How well do first-principles methods describe Fe2O(SO4)2·7H2O (P-1)?

Density: calculated: r2SCAN+U+rVV10 2.29 g/cm³ | measured: 2.2 g/cm³ (amarantite, measured specific gravity)
Volume: calculated: r2SCAN+U+rVV10 9.49 Å³/atom | measured: 9.86 Å³/atom (100 K, diffraction)